MgZn3O4 (space group Pmm2), P substituting for O (next to 1 Mg and 3 Zn), 1 in 16 | r²SCAN+D4 (remark: doubtful) | calculated largest spacing between adjacent energy levels near the Fermi level 0.470 eV [experiment: Mg0.25Zn0.75O (alloy, wurtzite, P63mc): band gap 3.8 eV (film, 300 K, optical absorption)]
Ga2S2Te (space group I41md), substitutional zinc on the gallium site, 6.25% Zn | PBEsol+D3(BJ) (remark: doubtful: the moment doesn't fit the electron count, so bands are partly filled on this k-mesh) | calculated largest spacing between adjacent energy levels near the Fermi level 1.940 eV | calculated energy gap between occupied and unoccupied states 0.000 eV
PbS (space group P63mc) | HSE06@PBE | calculated largest spacing between adjacent energy levels near the Fermi level 0.758 eV | calculated energy gap between occupied and unoccupied states 0.758 eV [experiment: PbS (NaCl type, Fm-3m): band gap 0.42 eV]
BiNa3O4 (space group P2/c), substitutional tin on the bismuth site, 1 in 4 | r2SCAN | calculated largest spacing between adjacent energy levels near the Fermi level 1.919 eV | calculated energy gap between occupied and unoccupied states 0.439 eV [experiment: undoped BiNa3O4 (monoclinic, P2/c): band gap 2.61 eV (powder)]
Sn4Se5S3 (space group Cm), neutral S-on-Sn antisite (next to 1 S and 5 Se), 24-atom cell | HSE06@PBE | calculated largest spacing between adjacent energy levels near the Fermi level 1.141 eV | calculated energy gap between occupied and unoccupied states 1.141 eV
Mo2SSe3 (space group Imm2), neutral Mo vacancy (next to 2 S and 4 Se), 24-atom cell | HSE06 | calculated largest spacing between adjacent energy levels near the Fermi level 0.527 eV | calculated energy gap between occupied and unoccupied states 0.209 eV
ZnSnS2, substitutional indium on the tin site in a sheet, 11.1% In | HSE06 | calculated largest spacing between adjacent energy levels near the Fermi level 1.117 eV | calculated energy gap between occupied and unoccupied states 1.013 eV | net magnetic moment of the simulation cell (spin only) 1 μ_B | maximum atom-resolved spin moment 0.261 μ_B
ilmenite-type MgGeO3 (space group R-3) | PBE | calculated largest spacing between adjacent energy levels near the Fermi level 3.660 eV | calculated energy gap between occupied and unoccupied states 3.660 eV [experiment: MgGeO3 (Pbca): optical gap 5.68 eV (polycrystal, 295 K, diffuse reflectance)]
ZnCdMg2Te4 (space group P3m1), neutral vacant tellurium site (next to 4 Mg), 32-atom cell | WC | calculated largest spacing between adjacent energy levels near the Fermi level 1.159 eV | calculated energy gap between occupied and unoccupied states 1.159 eV
silicon carbide (space group P3m1) | PBE | calculated largest spacing between adjacent energy levels near the Fermi level 1.735 eV | calculated energy gap between occupied and unoccupied states 1.735 eV [experiment: SiC (4H, P63mc): band gap 3.23 eV (300 K)]
Ti2ZrGeO8 (space group Pm), neutral germanium-on-titanium antisite defect (site 2 of 2), 24-atom cell | HSEsol | calculated largest spacing between adjacent energy levels near the Fermi level 4.756 eV | calculated energy gap between occupied and unoccupied states 4.756 eV
ZnCdMg4O6 (space group P2/m), neutral vacant oxygen site (site 2 of 4), 24-atom cell | r2SCAN | calculated largest spacing between adjacent energy levels near the Fermi level 2.195 eV | calculated energy gap between occupied and unoccupied states 2.195 eV
wurtzite cadmium sulfide, substitutional indium on the cadmium site, 1 in 18 | mBJ | calculated largest spacing between adjacent energy levels near the Fermi level 2.438 eV | calculated energy gap between occupied and unoccupied states 0.000 eV [experiment: undoped CdS (P63mc): band gap 2.4 eV (295 K)]
zirconia (space group P-3m1), substitutional nitrogen on the oxygen site, 5.56% N | HSE06@PBE | calculated largest spacing between adjacent energy levels near the Fermi level 2.521 eV | calculated energy gap between occupied and unoccupied states 1.818 eV | net magnetic moment of the simulation cell (spin only) 1 μ_B | maximum atom-resolved spin moment 0.260 μ_B [experiment: undoped ZrO2 (phase not stated): band gap 6.0 eV (298 K)]
AuCuO (space group Cmme), neutral Cu interstitial, 24-atom cell | TPSS | calculated largest spacing between adjacent energy levels near the Fermi level 0.435 eV | calculated energy gap between occupied and unoccupied states 0.000 eV
SiGe (space group C2/m), substitutional antimony on the germanium site (site 3 of 3), 8.33% Sb | PBEsol | calculated largest spacing between adjacent energy levels near the Fermi level 0.403 eV | calculated energy gap between occupied and unoccupied states 0.000 eV [experiment: Si0.5Ge0.5 (alloy, amorphous): optical gap 1.45 eV (film, hydrogenated a-Si,Ge:H, about 50 at.% Ge, glow discharge, Tauc plot)]
Al2GaInSe6 (space group R3), neutral vacant selenium site (site 1 of 2), 30-atom cell | PBE+D3(BJ) | calculated largest spacing between adjacent energy levels near the Fermi level 0.631 eV | calculated energy gap between occupied and unoccupied states 0.631 eV
Al3AsP2 (space group P3m1) | HSEsol | calculated largest spacing between adjacent energy levels near the Fermi level 2.005 eV | calculated energy gap between occupied and unoccupied states 2.005 eV
HfZrGe2O8 (space group I-4) | PBE0@PBE | calculated largest spacing between adjacent energy levels near the Fermi level 6.649 eV | calculated energy gap between occupied and unoccupied states 6.649 eV
ScGa3C3 (space group P63/mmc), neutral Ga vacancy (4-fold site), 56-atom cell | PBE | calculated largest spacing between adjacent energy levels near the Fermi level 0.501 eV | calculated energy gap between occupied and unoccupied states 0.000 eV
HfTiGe2Te8 (space group Cm), neutral Te vacancy (site 1 of 8), 36-atom cell | rVV10 | calculated largest spacing between adjacent energy levels near the Fermi level 0.325 eV | calculated energy gap between occupied and unoccupied states 0.325 eV
AlBN2 (space group R3m) | r2SCAN | calculated largest spacing between adjacent energy levels near the Fermi level 3.781 eV | calculated energy gap between occupied and unoccupied states 3.781 eV
AlIn2As2Sb (space group Imm2), neutral vacant antimony site, 30-atom cell | PBEsol0 | calculated largest spacing between adjacent energy levels near the Fermi level 0.811 eV | calculated energy gap between occupied and unoccupied states 0.538 eV | net magnetic moment of the simulation cell (spin only) 1 μ_B | maximum atom-resolved spin moment 0.042 μ_B
Ge5Si (space group P3m1) | PBE0 | calculated largest spacing between adjacent energy levels near the Fermi level 1.771 eV | calculated energy gap between occupied and unoccupied states 1.771 eV